CuC3H2O4·H2O (Pmn2_1, no. 31)
functional: r²SCAN+U+rVV10
remark: the magnetic order is undecided
largest atom-resolved magnetic moment: 0.72 μB
Js: 0.09 T
min(E_non-FM) − EFM: 0.0 meV per magnetic atom

AgBSe2 (I-42d, no. 122)
functional: r2SCAN
density ρ: 6.01 g/cm^3
energy relative to the most stable decomposition products: 54 meV atom⁻¹
crystal binding energy relative to isolated atoms: 3.65 eV per atom

nickel monoboride (Cmcm, no. 63), (010) slab, NM calculation
functional: r²SCAN+rVV10
work function φ: 5.15 eV

MnCoP2 (Pmc2_1, no. 26)
functional: r2SCAN
incompressibility: 164 GPa

Bi5TiNbWO15 (Cc)
functional: r2SCAN
E_f: -2.05 eV per atom

titanium diarsenide (Pnnm, no. 58)
functional: r2SCAN
density ρ: 6.36 g/cm^3
energy relative to the most stable decomposition products: 11 meV atom⁻¹
crystal binding energy relative to isolated atoms: 4.17 eV per atom
density of states at the Fermi level: 0.18 per eV per atom

chalcopyrite LGSe
functional: r²SCAN+rVV10
density ρ: 4.24 g/cm^3
energy relative to the most stable decomposition products: -75 meV atom⁻¹
crystal binding energy relative to isolated atoms: 3.56 eV per atom
measured: LiGaSe2 (Pna21): density 4.24 g/cm³ (single crystal, calculated from X-ray cell)

Tl4PbTe3 (I4/mcm, no. 140)
functional: r²SCAN+rVV10
E_f: -0.39 eV per atom

Cu2HgGeSe2S2 (C2, no. 5), interstitial Fe (Fe(i))
functional: the study of a defect (r²SCAN, against HSE06's band edges)
energy of formation of the defect with the Fermi energy at the gap centre, in the growth limit that favours it: 1.63 eV

Sc4AsSe4 (I4/m, no. 87), (001) slab
functional: r2SCAN
remark: on (001), N next to Sc, H to As
NH3 dissociated-state energy with the fragments next to each other (r2SCAN meta-GGA): -0.04 eV

Zr6Cu16Al7 (Fm-3m, no. 225), (110) slab
functional: RPBE
adsorption energy of atomic hydrogen at the GGA-RPBE level: -0.911 eV
ΔE_CO* (RPBE): -2.66 eV
H adsorption energy minus CO adsorption energy (RPBE): 1.75 eV

InGeSe3 (P-31m)
functional: evGW0 from r²SCAN
smallest direct gap from eigenvalue self-consistent GW0: 2.07 eV

SrSmGa3O7 (Cmm2, no. 35), (131) slab
functional: r2SCAN
remark: may be polar
E_surf: 1.28 J/m^2

dihafnium silicide (I4/mcm, no. 140), (111) slab
functional: PBEsol
E_surf: 2.49 J/m^2

Sr3In4Al2 (Cm, no. 8)
functional: r2SCAN
mean formation energy of a set of vacancies: 0.91 eV

Pd6Ag5Sn (P2/m, no. 10)
functional: r2SCAN
E_f: -0.20 eV per atom

Ti4SnN3 (P6_3/mmc, no. 194)
functional: r2SCAN
density ρ: 6.19 g/cm^3
energy relative to the most stable decomposition products: 21 meV atom⁻¹
crystal binding energy relative to isolated atoms: 6.09 eV per atom
density of states at the Fermi level: 0.50 per eV per atom

aluminum arsenide, (110) slab
functional: r²SCAN+rVV10
E_surf: 0.99 J/m^2

Gd2AgO4 (Cmce, no. 64)
functional: HSE06
theoretical E_gap: 1.19 eV

Ag16Mg7SnGe8O32 (I-4, no. 82), (100) slab
functional: r2SCAN
E_surf: 0.92 J/m^2

BaMgO2 (R-3m, no. 166)
functional: DD-RSH-CAM with spin-orbit coupling
theoretical DD-RSH-CAM Eg(min. direct) − Eg(fundamental): 0.41 eV

Sc4Sb3 (I-43d), (100) surface
functional: r2SCAN
E_surf: 0.95 J/m^2

cubic strontium fluoride
functional: r²SCAN+U+rVV10
E_f: -4.26 eV per atom
measured: formation enthalpy -1217 kJ/mol (298 K, experimental value from the JANAF tables)

Ba4Ir3O10 (Cmce)
functional: r2SCAN
shear modulus: 48 GPa
Young's modulus E: 126 GPa

Zr2TaSi2 (P4/mbm, no. 127), (211) slab
functional: r2SCAN
E_surf: 2.24 J/m^2

Tl (P63/mmc), (20-21) surface
functional: r²SCAN+rVV10
work function φ: 3.73 eV
measured: Tl (P63/mmc): work function 3.84 eV (contact potential difference)

magnesium polonide (F-43m, no. 216)
functional: r²SCAN+rVV10
E_f: -0.73 eV per atom

Al2GeSe (I-42d, no. 122)
functional: QSGW with the vertex
QP energy gap at the vertex-corrected QSGW level: 2.14 eV
smallest direct gap in vertex-corrected quasiparticle self-consistent GW: 2.36 eV

CdZn2Se3 (Cmc2_1, no. 36)
functional: TASK
theoretical difference between the minimum direct gap and the fundamental gap with the TASK functional: 0.00 eV

RbIn3S5 (P2/m, no. 10)
functional: r²SCAN+rVV10
mean atomic volume: 24.5 Å3/atom

K3Nb(O2)4 (I-42m)
functional: r²SCAN (on a learned potential's structures, which DFT didn't relax again where its forces were small, with any size correction from that potential's own relaxations)
remark: here with no correction for the supercell's size
3D percolation barrier for interstitial H migration: 0.485 eV

BaTaO3 (Pm-3m, no. 221)
functional: r2SCAN
remark: −3.79 eV on another face
F adsorption energy (r2SCAN): -3.50 eV